Task: estimate the rVV10 result for CaAuO2 [C2/m].
Answer: hole effective mass (harmonic mean over directions) 0.559 m_0

Q: What does LC-ωPBE give for Li2SrI4 [C2/m] (on the lattice of Li2CaI4)?
A: The calculated smallest direct gap is 9.956 eV.

Task: estimate the SevenNet-0 (machine-learned potential) result for PtIr<sub>3</sub>Ge<sub>2</sub>Si<sub>2</sub> [Amm2].
Answer: cell volume per atom 14.8 Å^3/atom

Task: estimate the rev-vdW-DF2 result for Al<sub>5</sub>N<sub>2</sub>P<sub>3</sub> [R3m] (-1.6% uniaxial strain along [11-20]).
Answer: calculated energy gap 0.00 eV

Q: What does r2SCAN-L give for Lu<sub>2</sub>SiSe [R-3m]?
A: The DOS near E<sub>F</sub> (about ±0.2 eV) is 0.162 states/eV per atom and the avg. Fermi velocity v<sub>F</sub> is 5.288 10⁵ m/s.

Task: estimate the HSE06+D3(BJ) result for 3R-InSe (+1.2% biaxial strain in the (0001) plane).
Answer: calculated energy gap 0.91 eV
When unstrained InSe (rhombohedral, R3m) is measured, the band gap is 1.32 eV (indirect).

Q: What does PBEsol give for CaZnAgIn [F-43m] (remark: without LO-TO splitting)?
A: The highest Γ-point phonon frequency is 207 cm⁻¹.

Task: estimate the r2SCAN+D3(BJ) result for Hf<sub>2</sub>GeS<sub>4</sub>Se<sub>2</sub> [Cm] (-1.5% uniaxial strain along [010]).
Answer: lowest zone-center optical phonon frequency (negative if imaginary) 57.55 cm⁻¹

Q: What does TASK give for CsKZrF<sub>6</sub> [P312] (-4.5% biaxial strain in the (10-10) plane, other dimensions held)?
A: The calculated energy gap is 8.79 eV.

Q: What does PBEsol give for CaAl<sub>2</sub>As<sub>2</sub> [R-3m] (remark: doubtful: the gap is so narrow that the bands may be crossed or inverted)?
A: The calculated smallest direct gap is 0.904 eV.

Q: What does rev-vdW-DF2 give for Mg<sub>2</sub>Y<sub>2</sub>LuIn [P-3m1] (-1.5% biaxial strain in the (0001) plane)?
A: The cell volume per atom is 25.4 Å^3/atom.

Q: What does LDA give for Ag<sub>2</sub>AuGaF<sub>6</sub> [C2/m] (remark: doubtful)?
A: The hole effective mass (harmonic mean over directions) is 1.779 m_0.

Q: What does r2SCAN give for YScO<sub>4</sub> [Cm] (+2% biaxial strain in the (010) plane, other dimensions held)?
A: The total (electronic + ionic) dielectric constant is 14.4.

Task: estimate the LC-ωPBE result for defect stannite ZnGa<sub>2</sub>Se<sub>4</sub>.
Answer: calculated smallest direct gap 6.619 eV
As measured, it has a band gap of 2.44 eV (defective stannite, single crystal, 0 K, temperature-dependent optical absorption).

Task: estimate the SOGGA11 result for Sc6In3P2N [C2/m].
Answer: E<sub>form</sub> -1.09 eV/atom

Task: estimate the r2SCAN result for Au<sub>7</sub>Cu [Fm-3m].
Answer: crystal density 17.71 g/cm^3, ⟨d<sub>NN</sub>⟩ 2.881 Å, unit cell dimension a 8.147 Å and average distance from the Au site to its 12 nearest neighbors 2.881 Å